Simulation summary

formula, symmetry, system, functional, remark, ionization potential [eV], experiment
PdTiSi(110), F-43m, 8.2 Å thick layer, PBEsol, -, 4.18, -
AlGa2InP4(010), Cm, 9.8 Å thick layer, PBEsol, -, 5.45, -
cadmium selenide, -, "(10-10) surface slab, roughly 15 Å in thickness, outermost Se sites occupied by Te", PBEsol, -, 5.10, -
rock-salt lithium chloride(001), -, 15.4 Å thick layer, PBE+D3, -, 6.94, -
Sn2SSe, Amm2, "ultrathin sheet, 1-layer-thick film", LDA, doubtful, 4.64, -
ZnCdO2, -, "(11-20) surface slab, film thickness ~8 Å, plane indexed on the ordered lattice", LDA, -, 6.08, -
PbI2, Cmce, "sheet, 2 layers", rSCAN, -, 6.51, -
wurtzite indium arsenide(11-20), P63mc, 8.6 Å thick layer, LDA, -, 5.23, InAs (F-43m): ionisation energy = 5.31 eV (photothreshold)
GaAlN2, -, "(11-20) film, about 8 Å thick, with Sc for the outermost Ga", PBEsol, -, 4.39, -
ZnMgCl4, -, ultrathin sheet, HSE06+D3(BJ), -, 8.95, -
SnPbS2, -, ultrathin sheet, PW91, doubtful, 3.92, -
AlIn2As3(100), I-4m2, 8.4 Å thick layer, r2SCAN, -, 5.25, -
GaInSSe, Cm, "ultrathin sheet, 2 ML", PBE+D3(BJ), doubtful, 5.57, -
monoclinic InSe, C2/m, "sheet, 1 layer", r²SCAN+D3(BJ), -, 5.66, -
In3PAs2, P3m1, "(11-20) surface, 8.6 Å film", PBE, -, 5.01, -
molybdenum disulphide, -, "point defect V_Mo^{0} in a sheet, 36-atom simulation cell", r2SCAN, -, 5.91, -
AlGaAs2(11-20), P3m1, 10.0 Å thick layer, WC, -, 5.20, -
GaInTe2, P63mc, "ultrathin sheet, 2 ML", r²SCAN+D3(BJ), doubtful, 5.09, -
AlGaInSb3(100), Imm2, 8.9 Å thick layer, HSE06@PBE, -, 4.87, -
α-gallium(III) oxide(0001), -, 4.5 Å thick layer, HSE06@PBE, -, 7.47, -
CGeSi4(100), Imm2, 3.6 Å thick layer, PBE, -, 4.38, -
SnSi5(100), I-4m2, "film thickness: 5.9 Å, termination: H", LDA, -, 4.63, -
Na5ClBr4(100), I4/mmm, 8.4 Å thick layer, HSE06, -, 6.85, -
4H-zinc selenide(10-10), P63mc, 6.9 Å thick layer, LDA, -, 5.94, ZnSe (phase not stated): ionisation energy = 6.82 eV (photothreshold)
chalcopyrite TlCuSe2(110), -, 6.2 Å thick layer, LDA, -, 5.19, -
zinc-blende cadmium oxide(110), -, 5.4 Å thick layer, HSE06, -, 6.37, -
baddeleyite-type TiO2, P21/c, "(001) surface, 5.0 Å film", PBE, -, 7.42, "TiO2 (P42/mnm): ionisation energy = 7.36 eV (single crystal, (001) face, photoelectron spectroscopy)"
delafossite CuGaO2, R-3m, "(11-20) surface, 4.5 Å film", optB88-vdW, -, 4.96, -
AgAlO2, Pna21, "(010) surface, 3.4 Å film", RPBE, -, 6.02, -
indium antimonide(110), -, 9.1 Å thick layer, RPBE, -, 4.31, "ionisation energy = 4.84 eV (single crystal, (110) face, 1x1 surface)"
hexagonal Y2O2S, P-3m1, "(11-20) surface, 7.6 Å film", PBE, -, 4.57, -
tin monosulfide(010), Pnma, 6.0 Å thick layer, HSE06, -, 5.17, "SnS (Pnma): ionisation energy = 4.71 eV (single crystal, 300 K, XPS)"